* AgAlS2 in No. 156: optB88-vdW volume 19 Å³ per atom [expt.: volume 18.14 Å³/atom (diffraction)]
* Ti3HfC3N in Amm2: r²SCAN+D3(BJ)-ATM+SOC volume 11 Å³ per atom
* Ge2W in No. 139: r²SCAN+SOC volume 15 Å³ per atom
* BiGaO3 in Cm, at 9 GPa: DFT-r2SCAN volume 12 Å³ per atom
* AuCaP in No. 38: DFT-r2SCAN volume 21 Å³ per atom [expt.: AuCaP (P63/mmc): volume 20.47 Å³/atom (diffraction)]
* C2N2NbTi3 in No. 25: DFT-r2SCAN volume 11 Å³ per atom
* PbSiSnSr2 in No. 6, (010) in-plane biaxial strain of +2.4%: DFT-PBEsol volume 31 Å³ per atom
* AlPdRhZn in No. 99, +3% [110] uniaxial strain: SOGGA volume 14 Å³ per atom
* Cu2HgS3SeSi in No. 8: DFT-r2SCAN volume 20 Å³ per atom
* Pd3TiZn2 in No. 123: SevenNet-l3i5 (machine-learned potential) volume 15 Å³ per atom
* Ag10InSn in C2/m, +1.5% biaxial strain in the (001) plane: DFT-PBEsol volume 18 Å³ per atom
* AgAl2CuSe2Te2 in No. 1: DFT-HSE06 volume 26 Å³ per atom
* Ga6SSe5 in No. 156, +2.4% [1-100] uniaxial strain: DFT (LDA) volume 23 Å³ per atom
* NaO2Tb in No. 141: LDA+U volume 13 Å³ per atom
* Pt4Ta3V in No. 139: PET-OMAD-S (machine-learned potential) volume 15 Å³ per atom
* BeS2Zn in No. 115: DFT-r2SCAN volume 17 Å³ per atom
* AsCaCdPSr in No. 36: DFT-r2SCAN volume 26 Å³ per atom
* Cr2SeTe3 in No. 4: SevenNet-0 (machine-learned potential) volume 23 Å³ per atom
* Hg4MgSTe4 in No. 119, P = 6 GPa: HISS+SOC volume 29 Å³ per atom
* Nb2Ti6VZn3 in No. 65, (001) in-plane biaxial strain of -2.4%: DFT-r2SCAN volume 16 Å³ per atom
* CuIn2LiTe4 in No. 121: PET-OMat-S (machine-learned potential) volume 32 Å³ per atom
* C4HfSi2Ta in No. 156: DFT-HSE06 volume 13 Å³ per atom
* Al2MgS4 in No. 111: DFT (LDA) volume 21 Å³ per atom [expt.: Al2MgS4 (Pnma): volume 19.10 Å³/atom (diffraction)]
* HgMg4S2Te3 in No. 160: MACE-MPA-0 (machine-learned potential) volume 30 Å³ per atom